Sr4ZnAu (space group P4/mmm) by DFT (PBEsol) (remark: without LO-TO splitting) -> highest optical phonon frequency at Γ 123 cm⁻¹
rhombohedral Al3 Cr1 Ga1 (space group R-3m) by DFT (PBEsol) -> formation energy per atom 0.0 eV atom⁻¹
Cu2InAlSeS3 (space group P1) by r2SCAN+rVV10+SOC -> harmonic mean of the directional hole effective masses 0.541 m0
tetragonal Mo1 Pd4 (space group I4/m) by DFT-LDA -> density of states within about 0.2 eV of the Fermi energy 0.795 states/eV per atom
ilmenite-type magnesium metagermanate, -2% [0001] uniaxial strain by HSE06 hybrid DFT -> calculated band-gap energy 6.0 eV [measured: unstrained MgGeO3 (Pbca): optical gap = 5.68 eV (polycrystal, 295 K, diffuse reflectance)]
cubic As1 Pd1 Sc1 (space group F-43m) by HSE06 hybrid DFT -> volume per atom 19 Å^3/atom
tetragonal CdGa2Te4 (cadmium gallium telluride) (space group P-42m) by r2SCAN meta-GGA (remark: without LO-TO splitting) -> highest optical phonon frequency at Γ 224 cm⁻¹ [measured: CdGa2Te4 (I-4): highest zone-centre phonon = 234 cm⁻¹ (Raman scattering)]
tetragonal Nb1 Ni1 Ti2 (space group P4/mmm) by DFT (PBEsol) -> formation energy per atom -0.2 eV atom⁻¹
hexagonal N2 S1 Sb1 Ti4 (space group P-6m2), keeping the Ti4AsN2S lattice by HSE12s -> density of states within about 0.2 eV of the Fermi energy 0.253 states/eV per atom
cubic Ca3SiO5 (tricalcium silicate) (space group P-43m) by r2SCAN meta-GGA -> static εr 10
monoclinic Ca1 Cd2 Cs2 Te4 (space group C2/m) by DFT (PBEsol) -> harmonic mean of the directional hole effective masses 0.468 m0, VRH shear modulus G 12.26 GPa, VRH Young's modulus 30.65 GPa, Hill-averaged Poisson ratio 0.250, longitudinal sound speed in the polycrystalline material 2.651 km s⁻¹
orthorhombic Ga1 Pt2 Sc3 (space group Immm) by r2SCAN meta-GGA -> calculated band-gap energy 0.0 eV